compound & symmetry & case & method & calculated band gap [eV] & experimental value \\
\hline
Sr2HfZrO6 & Fm-3m & - & WC & 3.40 & - \\
trigonal Mo1 S2 Se2 W1 & P3m1 & -1% uniaxial strain along [11-20] & GLLB-SC & 1.15 & Mo1 S2 Se2 W1 (alloy, P63/mmc): optical gap = 1.74 eV (nanostructure, UV-Vis absorbance) \\
η′-Cu6Sn5 & - & -3% biaxial strain in the (001) plane & WC & 0.00 & unstrained Cu6Sn5 (C2/c): band gap = 0 eV (metallic, no gap) \\
hexagonal ordered Sn0.5Ge0.5 & P63mc & - & revTPSS & 0.00 & - \\
rocksalt sodium fluoride & Fm-3m & +1% biaxial strain in the (001) plane & DFT (r2SCAN) & 7.31 & unstrained NaF (Fm-3m): band gap = 11.5 eV (approximate value) \\
ordered W0.5Mo0.5Te2 & - & ultrathin sheet & hybrid DFT (HSE06) & 1.48 & - \\
trigonal Ge1 Si1 Sn1 & P3m1 & - & hybrid DFT (HSE06) & 0.00 & - \\
trigonal ordered MoS0.25Te1.75 & P3m1 & +2.25% shear strain between [1-100] and [11-20] & rev-vdW-DF2 & 0.00 & - \\